DFT results

## Ga$_{5}$PdLa (space group P4/mmm)
r²SCAN results
a: 4.442 angstrom
c-axis lattice parameter: 7.035 angstrom

## Y3BiTe2 (space group C2/m)
PBEsol results
remark: doubtful: it relaxed to a cell whose proportions differ from the given one's by over 8%
bulk modulus: 65 GPa

## 1T-HfSe2 (space group P-3m1), Ru substituting for Hf, 11.1% Ru
r2SCAN+rVV10 results
a: 3.710 angstrom
c-axis lattice parameter: 6.202 angstrom
average nearest-neighbor distance at the 6-coordinate dopant site: 2.572 angstrom
relative change in mean atomic volume: -2.292 %

## AlBiTe$_{3}$ (space group P2$_{1}$/m), (0 1 0) face, film thickness 16.6 Å
LDA results
remark: doubtful: it includes the strain energy of another functional's geometry
E$_{surf}$: 0.24 J m⁻²

## double perovskite TaGaSr$_{2}$O$_{6}$ (space group Fm-3m), sulfur substituting for oxygen, 1 out of 18
HSE06 results
remark: doubtful: the cell's symmetry or starting geometry may have kept it from a lower structure
calculated largest spacing between adjacent energy levels near the Fermi level: 4.359 eV
calculated gap between the highest occupied and lowest unoccupied levels: 4.359 eV

## Ta4Rh5In (space group P4/mmm), (110) surface, 8.1 Å film
MACE-MPA-0 (machine-learned potential) results
E$_{surf}$: 2.07 J m⁻²

## CaAs$_{2}$ (space group P2$_{1}$/m), (0 1 0) face, film thickness 5.7 Å
SCAN results
EA: 3.82 eV

## Lu$_{4}$B$_{3}$C$_{4}$ (space group P2/m), neutral carbon vacancy defect (site 1 of 2), supercell of 44 atoms
PBEsol results
mean radial displacement of the defect's first coordination shell (positive outward): 0.063 angstrom
maximum atomic displacement in the host lattice: 0.240 angstrom

## MnS$_{2}$ (space group P-3m1), nanosheet, 2L
rVV10 results
calculated band gap E$_{g}$: 0.00 eV
measured: bulk MnS2 (Pa-3): band gap 2.0 eV (approximate value quoted from Zhou et al.)

## Mg14CrGa (space group P-6m2), neutral H interstitial, 32-atom cell
PBEsol results
maximum atomic displacement in the host lattice: 0.045 angstrom

## Ga$_{5}$InSr$_{5}$ (space group P-6m2), neutral interstitial strontium, 33-atom supercell, referenced to the pure elements
mBEEF results
remark: doubtful: it includes the strain energy of another functional's geometry
defect formation enthalpy ΔH$_{f}$: 3.01 eV

## Bi3InS6 (space group Cmc21), P substituting for S (site 1 of 4), 1 in 24
DD-r2SCANH results
remark: doubtful
calculated largest spacing between adjacent energy levels near the Fermi level: 0.986 eV

## Ge$_{5}$Si$_{4}$C (space group R3m)
HSE06 results
remark: doubtful: it includes the strain energy of another functional's geometry
ΔE$_{f}$: 0.30 eV atom⁻¹

## Ni$_{4}$Rh (space group I4/m), (1 1 0) face, film thickness 11.9 Å
PBEsol+DMFT results
maximum long-time d-shell magnetic moment in the paramagnetic phase: 0.653 Bohr magnetons
maximum instantaneous local moment of a d shell: 1.236 Bohr magnetons
quasiparticle mass enhancement: 2.122

## Ru, magnesium substitutional, 1 out of 36
r²SCAN results
a: 2.709 angstrom
c-axis lattice parameter: 4.286 angstrom
average nearest-neighbor distance at the 12-coordinate dopant site: 2.725 angstrom
relative change in mean atomic volume: 0.520 %

## SrBaNCl (space group R3m), lead substituting for strontium, 1 out of 7
DD-r2SCANH results
calculated largest spacing between adjacent energy levels near the Fermi level: 3.027 eV
calculated gap between the highest occupied and lowest unoccupied levels: 3.027 eV